DFT results

CaYZn in I4mm, #107 was studied in r2SCAN, where its volume equals 28.3 Å^3/atom.

Within vdW-DF2, TiNbRu3Ga in Amm2, #38 (-1.5% uniaxial strain along [001]) is found to have a volume of 15.7 Å^3/atom.

CaAg3Si2 in Cmmm, #65 was studied in optB88-vdW, where its volume equals 19.3 Å^3/atom.

Within PBEsol, KAuS2 in Pmmm, #47 is found to have a volume of 25.8 Å^3/atom.

Within MS1, HP-clinoenstatite magnesium metasilicate (-1.5% biaxial strain in the (001) plane) is found to have a volume of 10.0 Å^3/atom. Measurements on unstrained MgSiO3 (Pbca) find a volume of 10.39 Å³/atom (diffraction).

BiSbV2O8 in P2, #3 (+3% biaxial strain in the (100) plane) was studied in PBEsol, where its volume equals 16.8 Å^3/atom.

Within LDA, SrAg4Zn in P-6m2, #187 is found to have a volume of 19.6 Å^3/atom.

strontium carbonate in R3m, #160 was studied in HSE06, where its volume equals 13.1 Å^3/atom. Experimentally, SrCO3 (Pnma) has a volume of 12.95 Å³/atom (diffraction).

Within r2SCANh, Li2TlSb in Fm-3m is found to have a volume of 21.7 Å^3/atom.

Within r2SCAN, ordered Hg0.25Zn0.75S in R3m, #160 is found to have a volume of 21.0 Å^3/atom.

zinc metavanadate in Amm2, #38 (at 2 GPa) was studied in LDA, where its volume equals 14.0 Å^3/atom. Experiment gives ZnV2O6 (C2) at ambient pressure a volume of 11.07 Å³/atom (diffraction).

PtNi2Cu3 in P-6m2, #187 was studied in HSE06, where its volume equals 12.2 Å^3/atom.